Computed values

[PBE] hexagonal ZrNbN2 (space group P-6m2), -1.5% biaxial strain in the (0001) plane: minimum optical phonon frequency ω_min at the Γ point (imaginary modes negative) = 163.3 cm^-1
[SevenNet-l3i5 (machine-learned potential)] rhombohedral zinc zirconate (ZnZrO3) (space group R3c): E_form = -2.49 eV atom⁻¹
[PET-MAD-S 1.6 (machine-learned potential)] trigonal Sc2YN3 (space group P-3m1) (remark: without LO-TO splitting): highest Γ-point phonon frequency = 635 cm^-1
[LDA] orthorhombic Sc2InN3 (space group Immm), -2.4% uniaxial strain along [100]: harmonic average of the effective mass of holes over crystal directions = 0.547 m_e, strain energy = 8.077 meV per atom, σ (uniaxial, tension positive) = -9.617 GPa
[PBEsol] TiRe7 (space group P2/m): DOS near E_F (about ±0.2 eV) = 0.872 states/eV per atom
[LAK] cubic Zr3VN4 (space group Pm-3m): magnetization M = 0.00 μ_B/atom
[SevenNet-l3i5+D3(BJ) (machine-learned potential)] monoclinic Sc5InN6 (space group P2/m): atomic volume = 11.5 Å³/atom
[PBE] RuIrGeSi (space group P4mm), +0.5% biaxial strain in the (001) plane: atomic volume = 13.9 Å³/atom
[LDA] bismuth sulfide (Bi2S3), free-standing 2D crystal (remark: without LO-TO splitting): highest Γ-point phonon frequency = 268 cm^-1
[PBE] rhombohedral ordered W0.5Mo0.5 (space group R-3m), at 3 GPa (remark: doubtful: the k-mesh, or the interpolation on it, may be too coarse): DOS near E_F (about ±0.2 eV) = 0.786 states/eV per atom, Fermi-surface average of v_F = 6.586 10⁵ m/s
[MACE-MPA-0 (machine-learned potential)] tetragonal Ba3TaTi2O9 (space group P4/mmm), +1% biaxial strain in the (001) plane: strain energy = 2.489 meV per atom, mean biaxial stress (tension positive) = 2.859 GPa
[PBEsol] tetragonal PdPb2 (space group I4/mcm), at 0.5 GPa: volume change = -0.576 %
[rSCAN] orthorhombic SbNbF8 (space group Cmmm): calculated E_g^dir = 2.167 eV
[r2SCAN] tetragonal ordered Ba0.5Sr0.5ZrO3 (space group I-42m) (remark: doubtful: it includes the strain energy of another functional's geometry): E_form = -3.63 eV atom⁻¹
[PET-OMAD-S (machine-learned potential)] trigonal Hf2VCN2 (space group P3m1) (remark: without LO-TO splitting): highest Γ-point phonon frequency = 642 cm^-1
[SCAN] monoclinic ordered In0.625Al0.375N (space group C2/m), +1% biaxial strain in the (010) plane: conduction-band effective mass = 0.16 m_e
[PET-OMAD-S (machine-learned potential)] tetragonal GePbCSn (space group P-4m2), -0.8% biaxial strain in the (001) plane: atomic volume = 22.7 Å³/atom
[PBE0@PBE] tetragonal ordered Hf0.5Zr0.5Si0.5Ge0.5O4 (space group I-4): calculated energy band gap = 6.87 eV
[PBE] rhombohedral scandium aluminate (ScAlO3) (space group R32), R32 order with 88% unlike pairs: conduction-band effective mass = 1.14 m_e
[PBE+D3(BJ)] trigonal tellurium (space group P3_121) (remark: without LO-TO splitting): highest Γ-point phonon frequency = 125 cm^-1; vs measured: highest zone-centre phonon 141.2 cm⁻¹ (powder, Raman)
[PBE] tetragonal KBiAlTaO6 (space group P4mm) (remark: doubtful): conduction-band effective mass = 0.43 m_e
[PBEsol] monoclinic ordered Mg0.5Zn0.5O (space group Pm), +2.25% shear strain between [001] and [010]: average nearest-neighbor distance ⟨d_NN⟩ = 1.969 Å, minimum first-shell distance around Zn = 1.969 Å, longest Zn–X distance (X = first-shell neighbor) = 1.987 Å
[MACE-MPA-0 (machine-learned potential)] gamma-nickel, -1.5% biaxial strain in the (111) plane: atomic volume = 10.7 Å³/atom; vs measured: unstrained Ni (Fm-3m): volume 10.94 Å³/atom (diffraction)
[PBEsol0] monoclinic HfSn2GeO8 (space group P2/m): calculated energy band gap = 3.61 eV
[MACE-MPA-0 (machine-learned potential)] In3Sn (space group Cm) (remark: doubtful: it relaxed to a cell whose proportions differ from the given one's by over 8%): atomic volume = 30.8 Å³/atom
[PBE0] cubic NaBaCeSbO6 (space group F-43m): calculated E_g^dir = 4.774 eV
[PBEsol] δ-MgB2H8: conduction-band effective mass = 0.61 m_e
[optB86b-vdW] tetragonal ordered Sn0.625Ge0.375O (space group P4mm), P4mm order with 50% unlike pairs: conduction-band effective mass = 0.31 m_e
[r2SCAN] hexagonal Ta2ZrN3 (space group P-62m), on the lattice of Ta2NbN3: calculated energy band gap = 0.00 eV
[MACE-MPA-0 (machine-learned potential)] γ-TaNO, -0.8% uniaxial strain along [100]: strain energy = 0.639 meV per atom, σ (uniaxial, tension positive) = -1.857 GPa
[PET-OMat-S (machine-learned potential)] orthorhombic B7N2P3As2 (space group Imm2): minimum optical phonon frequency ω_min at the Γ point (imaginary modes negative) = 69.07 cm^-1
[PBE] tetragonal HfCo2Si2 (space group I4/mmm): ρ_calc = 8.773 g cm⁻³, average nearest-neighbor distance ⟨d_NN⟩ = 2.366 Å, a-axis lattice constant = 3.728 Å, unit-cell parameter c = 9.605 Å, mean bond length between the Co site and its 4 nearest neighbours = 2.237 Å